DFT results

- tetragonal scheelite LuNbO4, -0.5% (001) biaxial strain: r2SCAN (remark: without LO-TO splitting) top zone-centre optical mode 804 cm⁻¹
- MoW3Te8 (space group P-6m2): rev-vdW-DF2 max. Γ phonon freq. (computed cell) 269.5 cm⁻¹, ΔE_mix vs. P-6m2 MoTe2 and P-6m2 WTe2 -2.986 meV per atom
- trigonal GeS4Se6Sn4 (space group #156): GW (G₀W₀@r²SCAN) theoretical VBM–CBM gap 0.79 eV
- Sr5S4Te (space group I4/m): PBEsol directionally averaged hole effective mass (harmonic mean) 0.483 m0, max. Γ phonon freq. (computed cell) 233.4 cm⁻¹
- Zr6NiGa2 (space group P-62m), at 2 GPa: HSE06 (remark: doubtful: the k-mesh, or the interpolation on it, may be too coarse) mean density of states in a window of roughly ±0.2 eV centred on EF 0.892 states/eV per atom
- orthorhombic BaCdO4Sn (space group #26): r2SCAN electron effective mass m* 0.32 m0
- orthorhombic Cu3Pd3V2 (space group #21): HSE06 (remark: not the ground state) mean density of states in a window of roughly ±0.4 eV centred on EF 0.301 states/eV per atom, spin polarisation in the vicinity of the Fermi level 20.26 %, maximum site-projected spin moment 2.433 μB
- trigonal Au2BaGa2Sc (space group #164): HSE06 K0 68 GPa
- orthorhombic O3Sr2Zn (space group #62): MACE-MPA-0 (machine-learned potential) lowest q = 0 optical phonon frequency ν_opt (minus sign if imaginary) 54.21 cm⁻¹
- tetragonal InNaO2 (space group #122): HSE06 (remark: doubtful: it relaxed to a cell whose proportions differ from the given one's by over 8%) theoretical smallest direct gap 3.053 eV [measured: InNaO2 (rhombohedral delafossite, R-3m): band gap = 3.9 eV (powder, diffuse reflectance spectroscopy)]
- BeZn2SeTe2 (space group P3m1): r2SCAN volume 24.6 Å3/atom
- tetragonal Br2Cl4Cs2InNa (space group #139): PBEsol (remark: doubtful: the cell and its end members may not have kept one structure) ΔE_mix vs. Fm-3m Cs2NaInCl6 and Fm-3m Cs2NaInBr6 4.883 meV per atom
- MgZrZn2 (space group Fm-3m): r2SCAN bulk resistivity at room temperature 16.3 micro-ohm cm
- orthorhombic CaCl3In (space group #63): SevenNet-l3i5 (machine-learned potential) enthalpy of formation -1.81 eV atom⁻¹
- tetragonal Fe2MgY3 (space group #123): PBEsol mean density of states in a window of roughly ±0.2 eV centred on EF 1.487 states/eV per atom, spin polarisation in the vicinity of the Fermi level -53.80 %, GH 23.24 GPa, VRH Young's modulus 60.90 GPa, elastic stiffness c11 91.93 GPa, elastic stiffness c12 40.30 GPa
- monoclinic Ba2CCl2N2 (space group #12): HSE06 enthalpy of formation -1.70 eV atom⁻¹
- orthorhombic O2Ti (space group #59): HSE06 theoretical smallest direct gap 4.756 eV [measured: O2Ti (anatase, I41/amd): smallest direct gap = 3.98 eV (experiment quoted from earlier work)]
- monoclinic Ca3Ga2P4 (space group #15): r²SCAN0 volume 22.2 Å3/atom
- tetragonal KORb5STe (space group #99): r2SCAN electron effective mass m* 0.50 m0
- rhombohedral Hg2Mg3S3Te2 (space group #160): HSE06 electron effective mass m* 0.14 m0
- tetragonal AgCu2SbTe4 (space group #121), -0.75% (110) biaxial strain: PBEsol volume 28.4 Å3/atom
- D019 Ni3Sn: r²SCAN+rVV10 (remark: doubtful: it includes the strain energy of another functional's geometry) enthalpy of formation -0.17 eV atom⁻¹ [measured: formation enthalpy = -24.6 kcal/mol (MgCd3 type, 298 K)]
- rutile O2Sn, sheared by +1.5% between the [100] and [001] axes: r2SCAN ⟨dNN⟩ 2.062 angstrom, minimum first-shell coordination distance d_min of Sn 2.062 angstrom, longest Sn–X distance (X = first-shell neighbor) 2.076 angstrom
- cubic MgNi2Ta (space group #225): r2SCAN volume 13.8 Å3/atom
- ZrNb3Ti4Ge4 (space group Amm2): PET-OMat-S (machine-learned potential) K0 140 GPa
- cubic CuRh2Si (space group #225): vdW-DF-cx mean density of states in a window of roughly ±0.2 eV centred on EF 0.375 states/eV per atom, mean carrier speed at the Fermi energy 5.351 10⁵ m/s
- rhombohedral Sb, +1% (11-20) biaxial strain, out-of-plane dimension fixed: HSE12 theoretical VBM–CBM gap 0.00 eV [measured: unstrained Sb (amorphous): band gap = 0.1 eV]
- tetragonal C4Co4Lu3Y (space group #121): BEEF-vdW mean density of states in a window of roughly ±0.4 eV centred on EF 0.644 states/eV per atom, spin polarisation in the vicinity of the Fermi level -27.83 %, maximum site-projected spin moment 0.501 μB, ΔE_mix vs. P42/mmc YCoC and P42/mmc LuCoC 1.063 meV per atom
- tetragonal Se2Sn (space group #122), uniaxially strained by -4.5% along [110]: HSE06 length of lattice vector a 6.064 angstrom, c-axis length 10.65 angstrom, crystal density 4.694 g/cc, ⟨dNN⟩ 2.540 angstrom, minimum first-shell coordination distance d_min of Se 2.540 angstrom, longest Se–X distance (X = first-shell neighbor) 2.541 angstrom [measured: unstrained Se2Sn (trigonal, P-3m1): density = 6.01 g/cm³]
- CsLi2BiBr6 (space group R-3), -0.5% biaxial strain in the (10-10) plane: r2SCAN energy relative to the unstrained structure 0.145 meV per atom, mean in-plane stress (negative in compression) -0.128 GPa
- FePd (space group I41/amd), +1% biaxial strain in the (001) plane, other dimensions held: PBEsol+DMFT largest lasting magnetic moment of any d shell in the paramagnetic regime 2.800 μB, highest instantaneous on-site magnetic moment of the d electrons 2.930 μB
- rhombohedral FeNaSe3 (space group #148): PBEsol GH 8.21 GPa, VRH Young's modulus 22.93 GPa, maximum site-projected spin moment 1.976 μB, ν_VRH 0.396, polycrystalline longitudinal sound velocity 3.079 km s⁻¹, S-wave velocity of the polycrystalline material 1.276 km s⁻¹